Computed values

Crystal  Space group  Case  experiment  Theory  Volume [Å3/atom]
TiNbCo2NiAl  C2/m  -  -  r²SCAN  12.9
Ni2LaMgSi2  P-3m1  -  -  r²SCAN  17.0
NbTi3CN3  P4/mmm  -  -  r2SCAN+SOC  10.0
Cd2Mg2S3Te  Cmmm  -  -  AM05  21.2
C3BrN  P21/m  -  -  HSE06+D3  20.4
Mo2WVSi8  Pmmm  -  -  PBEsol  13.1
HfNa2BrI5  I4mm  -  -  PET-MAD-S 1.6 (machine-learned potential)  43.8
ScSH  P-6m2  -  -  PBEsol  12.0
Al5Ni4Nb  P4/mmm  -  -  r²SCAN  12.7
NbRh  P2/m  -  NbRh (P4/mmm): volume 15.38 Å³/atom (diffraction)  r²SCAN  15.7
Nb3SnS8  P-3m1  -  -  optPBE-vdW  22.0
manganese aluminum  P4/mmm  -  -  BEEF-vdW  12.8
LiIBr2  P63/mmc  +1% [1-100] uniaxial strain  -  PBEsol  30.5
CdInAsS  R3m  -  -  r²SCAN  27.0
NiRhSi4  R-3m  -  -  LDA  13.7
ZrAgAl2  P4/mmm  -  -  r²SCAN  17.6
RhCaN  P42/mmc  -  -  PBEsol  15.6
TlRb2Cs2Br5  C2  -  -  PBEsol  41.7
GaAlTe3  Cmc21  -  -  r2SCAN+D3(BJ)  29.3
Hf2ZrS2Te3Se  Cm  -  -  r2SCAN+D3(BJ)  27.3
β-gallium(III) selenide  Cc  -  volume 24.56 Å³/atom (diffraction)  PBEsol  24.5
RbK4CuO2Te  P4/mmm  -  -  vdW-DF-cx  29.4
Mn2PrGe2  I4/mmm  -  -  PBEsol+U  17.1
Ga2AlZn3Ir6  Immm  -  -  r2SCAN+SOC  13.6